Computed values

Q: What does HSE give for SrAl2S4 (space group I422)?
A: The theoretical band gap is 4.94 eV.

Task: estimate the DD-RSH-CAM with spin-orbit coupling result for wurtzite GaSb (space group P63mc).
Answer: theoretical band gap 0.59 eV
When GaSb (P63mc) is measured, the band gap is 0.84 eV (nanostructure, monochromated valence EELS onset).

Task: estimate the GGA-PBEsol result for LiZnAl2 (space group #123).
Answer: theoretical band gap 0.00 eV

Task: estimate the GGA-PBE result for Li3Ga (space group #221).
Answer: theoretical band gap 0.00 eV

Task: estimate the r²SCAN result for LuCrB4 (space group #65).
Answer: theoretical band gap 0.00 eV

Task: estimate the HSE result for zincblende cadmium selenide (space group #216).
Answer: theoretical band gap 1.49 eV
Measurements on it find a band gap of 1.7 eV (sphalerite, 300 K, direct).

Task: estimate the HSE result for wurtzite aluminum nitride (space group #186).
Answer: theoretical band gap 5.63 eV
In the lab, it shows a band gap of 6.2 eV (2H, direct).

Task: estimate the r2SCAN+rVV10 result for Na7S2Cl3 (space group #156).
Answer: theoretical band gap 2.89 eV

Q: What does G0W0 with spin-orbit coupling give for CaPbCl4 (space group #123)?
A: The theoretical band gap is 4.84 eV.

Task: estimate the r2SCAN+rVV10 result for sodium peroxide (space group #175).
Answer: theoretical band gap 1.47 eV

Task: estimate the r2SCAN+rVV10 result for KAgBr4 (space group #140).
Answer: theoretical band gap 0.32 eV

Task: estimate the HSE result for scandium oxysulfide (space group #194).
Answer: theoretical band gap 3.18 eV

Q: What does HSE give for Li2SbAs (space group P21/c)?
A: The theoretical band gap is 0.66 eV.

Q: What does r²SCAN give for Mg2ZnGa2 (space group #139)?
A: The theoretical band gap is 0.00 eV.

Q: What does HSE give for SbS2 (space group #12)?
A: The theoretical band gap is 1.84 eV.

Task: estimate the HSE result for LiGaO2 (space group Pmc21).
Answer: theoretical band gap 4.94 eV
When LiGaO2 (Pna21) is measured, the band gap is 5.6 eV (powder, optical band gap).

Task: estimate the G0W0 with spin-orbit coupling result for Ra2P2Se6 (space group #14).
Answer: theoretical band gap 3.54 eV

Task: estimate the HSE result for LiVN2 (space group #122).
Answer: theoretical band gap 2.26 eV

Task: estimate the HSE result for ZnS2O4 (space group #15).
Answer: theoretical band gap 2.85 eV

Q: What does HSE give for Rb2TiO3 (space group Cmce)?
A: The theoretical band gap is 5.67 eV.

Q: What does HSE give for Cs2PoBr6 (space group Fm-3m)?
A: The theoretical band gap is 3.16 eV.

Q: What does HSE give for Na2CdO2 (space group #139)?
A: The theoretical band gap is 2.72 eV.

Task: estimate the r²SCAN result for Rb2ZnO2 (space group #63).
Answer: theoretical band gap 1.36 eV

Task: estimate the evGW0 result for PbFCl-type zirconium oxysulfide.
Answer: theoretical band gap 1.92 eV

Task: estimate the DD-RSH-CAM with spin-orbit coupling result for PbGa2Te4 (space group I-4).
Answer: theoretical band gap 1.06 eV

Task: estimate the r2SCAN+rVV10 result for Sn2TeCl2 (space group #166).
Answer: theoretical band gap 1.56 eV

Q: What does rev-vdW-DF2 give for TlPb3Se3F (space group #156)?
A: The theoretical band gap is 0.50 eV.

Q: What does r²SCAN give for Lu4SnCN2 (space group P3m1)?
A: The theoretical band gap is 0.00 eV.

Q: What does r2SCAN+rVV10 give for Gd3TiBi5 (space group #193)?
A: The theoretical band gap is 0.00 eV.

Task: estimate the HSE result for palladium diarsenide (space group #15).
Answer: theoretical band gap 0.76 eV

Q: What does HSE give for AsSeCl (space group #14)?
A: The theoretical band gap is 2.16 eV.

Q: What does r²SCAN give for TiPN3 (space group #36)?
A: The theoretical band gap is 1.67 eV.